Calculated properties

formula; symmetry; case; theory; volume [Å^3/atom]; expt.
Cs2SnCl4Br2; I4/mmm, no. 139; -; MS-PBEl; 38.6; -
Sn3C; Imm2, no. 44; -; r²SCAN+SOC; 26.1; -
chalcopyrite ZnGeSb2; -; -; TM; 27.8; -
Cd2YSi2; I4/mmm; -; DFT (r2SCAN); 20.6; -
Mo4Ir3Pt; Cmm2, no. 35; -; optB86b-vdW; 14.9; -
TiZrBi; I4/mmm, no. 139; -; DFT-PBEsol; 21.5; -
CaTiF6; Fm-3m, no. 225; -; vdW-DF-cx; 17.8; CaTiF6 (R-3m): volume = 16.99 Å³/atom (diffraction)
Ag2Pt5Cu; I4/mmm; -; DFT (r2SCAN); 15.3; -
Pd3In; Pmmn; -; DFT-PBEsol; 15.6; -
wurtzite CdS; P63mc, no. 186; +1% uniaxial deformation along [1-100]; DFT (r2SCAN); 25.5; unstrained CdS (P63mc): volume = 25.12 Å³/atom (diffraction)
L12 Mn3Pt; Pm-3m; +1.2% uniaxial strain along [110]; hybrid DFT (HSE06); 16.2; unstrained Mn3Pt (Pm-3m): volume = 14.08 Å³/atom (diffraction)
AgZn2GaO4; I-42m, no. 121; -; HISS; 12.5; -